Calculated properties

According to PBEsol, the (100) surface of Fe4Ni (space group C2/m) (5.7 Å film) has an E_vac − E_F of 4.21 eV.
According to PBEsol, a thin (10-10)-oriented layer of ZnO (thickness ≈ 8 Å, Se substituted for the outermost O) has an average nearest-neighbor distance of 2.022 Å, a z_max − z_min of the atomic positions of 8.364 Å and a substituent–host nearest-neighbor distance in the film of 2.331 Å.
According to PBEsol, BeCo2Si (space group Fm-3m, no. 225) has a length of lattice vector a of 5.306 Å, a mass per unit volume of 6.889 g cm⁻³, an average nearest-neighbor distance of 2.298 Å and a smallest interatomic separation of 2.298 Å.
According to LDA, the (0001) surface of alpha-Ti (space group P63/mmc) (11.5 Å film) has an E_vac − E_F of 4.70 eV. Experiment gives it a work function of 4.45 eV ((0001) face).